CaY2Cu2AgIn3 (Amm2) by r²SCAN -> field gradient Vzz (Cu) 4.31 ×10²¹ V/m², field gradient's asymmetry (Cu) 0.10, quadrupole coupling size (Cu) 22.9 MHz, highest NQR line (Cu) 11.5 MHz, field gradient Vzz (Ag) 3.93 ×10²¹ V/m², field gradient's asymmetry (Ag) 0.34
Ag₃SrGe₂ (C2/m) by r²SCAN -> field gradient Vzz (Sr) 0.38 ×10²¹ V/m², field gradient's asymmetry (Sr) 0.45, quadrupole coupling size (Sr) 2.79 MHz, highest NQR line (Sr) 0.457 MHz
Nb₂AgTe₄ (Pm) by r²SCAN+rVV10 -> field gradient Vzz (Ag) -7.83 ×10²¹ V/m², field gradient's asymmetry (Ag) 0.17
AlIn₄Mg₅ (P4/mmm) by r²SCAN -> field gradient Vzz (Al) 0.21 ×10²¹ V/m², field gradient's asymmetry (Al) 0.00, quadrupole coupling size (Al) 0.749 MHz, highest NQR line (Al) 0.225 MHz
Mo₂Nb₃Hf (P4/mmm) by r²SCAN -> field gradient Vzz (Hf) -2.93 ×10²¹ V/m², field gradient's asymmetry (Hf) 0.00, quadrupole coupling size (Hf) 239 MHz, highest NQR line (Hf) 51.2 MHz
CuRh₃La₂Ge₄ (P4̄m2) by r²SCAN -> field gradient Vzz (La) 4.85 ×10²¹ V/m², field gradient's asymmetry (La) 0.57, quadrupole coupling size (La) 24.2 MHz, highest NQR line (La) 5.00 MHz, field gradient Vzz (Cu) 2.11 ×10²¹ V/m², field gradient's asymmetry (Cu) 0.00
K2Pb4Si8O21 (P-1) by r²SCAN -> field gradient Vzz (K) 1.91 ×10²¹ V/m², field gradient's asymmetry (K) 0.46, quadrupole coupling size (K) 2.78 MHz, highest NQR line (K) 1.44 MHz
Cu₄Sr₂GeAs₃ (P4̄m2) by r²SCAN -> field gradient Vzz (Sr) 1.90 ×10²¹ V/m², field gradient's asymmetry (Sr) 0.64, quadrupole coupling size (Sr) 14.0 MHz, highest NQR line (Sr) 2.26 MHz, field gradient Vzz (Ge) -17.9 ×10²¹ V/m², field gradient's asymmetry (Ge) 0.00
Al₃GaLa₂ (Pmm2) by r²SCAN -> field gradient Vzz (Ga) 0.88 ×10²¹ V/m², field gradient's asymmetry (Ga) 0.09, quadrupole coupling size (Ga) 3.64 MHz, highest NQR line (Ga) 1.83 MHz
AgNb2PS10 (C2/c) by r²SCAN+rVV10 -> field gradient Vzz (Ag) 10.7 ×10²¹ V/m², field gradient's asymmetry (Ag) 0.46, field gradient Vzz (P) 1.44 ×10²¹ V/m², field gradient's asymmetry (P) 0.72
Swarts reagent (SbF₃) (C2/m) by r²SCAN+rVV10 -> field gradient Vzz (Sb) -37.6 ×10²¹ V/m², field gradient's asymmetry (Sb) 0.03, quadrupole coupling size (Sb) 493 MHz, highest NQR line (Sb) 148 MHz [lab value: SbF3 (Ama2): field gradient asymmetry = 0.052 (for Sb, at 298 K, by nuclear quadrupole resonance), quadrupole coupling = 527.1 MHz (for Sb, for ¹²¹Sb, at 298 K, by nuclear quadrupole resonance)]
Sn₂ZnHo (P4/nmm) by r²SCAN -> field gradient Vzz (Zn) -1.62 ×10²¹ V/m², field gradient's asymmetry (Zn) 0.00, quadrupole coupling size (Zn) 4.79 MHz, highest NQR line (Zn) 1.44 MHz
Al₂ZnTi₃ (Cmmm) by r²SCAN -> field gradient Vzz (Zn) -5.84 ×10²¹ V/m², field gradient's asymmetry (Zn) 0.09, quadrupole coupling size (Zn) 17.2 MHz, highest NQR line (Zn) 5.16 MHz, field gradient Vzz (Al) -2.56 ×10²¹ V/m², field gradient's asymmetry (Al) 0.04
Y2Zr4In3N3 (C2/c) by r²SCAN -> field gradient Vzz (Y) 4.19 ×10²¹ V/m², field gradient's asymmetry (Y) 0.20
Zn₃Ir₂La₂ (C2/m) by r²SCAN -> field gradient Vzz (La) -8.57 ×10²¹ V/m², field gradient's asymmetry (La) 0.58, quadrupole coupling size (La) 42.7 MHz, highest NQR line (La) 8.82 MHz
PuCu₂Na₂Te₄ (C2/m) by r²SCAN+rVV10 -> field gradient Vzz (Na) 0.30 ×10²¹ V/m², field gradient's asymmetry (Na) 0.71, quadrupole coupling size (Na) 0.747 MHz, highest NQR line (Na) 0.404 MHz, field gradient Vzz (Cu) -0.97 ×10²¹ V/m², field gradient's asymmetry (Cu) 0.93
Al₁₀Ir₂Ca (Cmcm) by r²SCAN -> field gradient Vzz (Ca) -0.64 ×10²¹ V/m², field gradient's asymmetry (Ca) 0.79, quadrupole coupling size (Ca) 0.630 MHz, highest NQR line (Ca) 0.126 MHz
RuMn₂Sc₃Ge₃ (Amm2) by r²SCAN -> field gradient Vzz (Mn) -3.03 ×10²¹ V/m², field gradient's asymmetry (Mn) 0.20, quadrupole coupling size (Mn) 24.2 MHz, highest NQR line (Mn) 7.20 MHz, field gradient Vzz (Ru) 2.90 ×10²¹ V/m², field gradient's asymmetry (Ru) 0.11
Ga₆ZnAg (C2/m) by r²SCAN -> field gradient Vzz (Ag) 6.51 ×10²¹ V/m², field gradient's asymmetry (Ag) 0.12, field gradient Vzz (Zn) -3.05 ×10²¹ V/m², field gradient's asymmetry (Zn) 0.76, quadrupole coupling size (Zn) 8.99 MHz, highest NQR line (Zn) 2.48 MHz
V2Rh3Cu (Cmmm) by r²SCAN -> field gradient Vzz (V) -0.45 ×10²¹ V/m², field gradient's asymmetry (V) 0.70, quadrupole coupling size (V) 0.568 MHz, highest NQR line (V) 0.115 MHz, field gradient Vzz (Cu) 1.79 ×10²¹ V/m², field gradient's asymmetry (Cu) 0.96
Pd₃TiHf₂ (Cmmm) by r²SCAN -> field gradient Vzz (Hf) 3.62 ×10²¹ V/m², field gradient's asymmetry (Hf) 0.37, quadrupole coupling size (Hf) 295 MHz, highest NQR line (Hf) 62.4 MHz, field gradient Vzz (Ti) -1.57 ×10²¹ V/m², field gradient's asymmetry (Ti) 0.83
CH₄FrN₃ (Pnma) by r²SCAN+rVV10 -> field gradient Vzz (Fr) 2.71 ×10²¹ V/m², field gradient's asymmetry (Fr) 0.72, field gradient Vzz (C) 2.92 ×10²¹ V/m², field gradient's asymmetry (C) 0.55
Ir₂CaSrSi₂ (P4mm) by r²SCAN -> field gradient Vzz (Sr) -4.76 ×10²¹ V/m², field gradient's asymmetry (Sr) 0.00, quadrupole coupling size (Sr) 35.1 MHz, highest NQR line (Sr) 5.85 MHz, field gradient Vzz (Ca) -1.07 ×10²¹ V/m², field gradient's asymmetry (Ca) 0.00
PdBa₂Cl₆ (P2₁/c) by r²SCAN+rVV10 -> field gradient Vzz (Ba) 6.06 ×10²¹ V/m², field gradient's asymmetry (Ba) 0.44, quadrupole coupling size (Ba) 34.6 MHz, highest NQR line (Ba) 17.8 MHz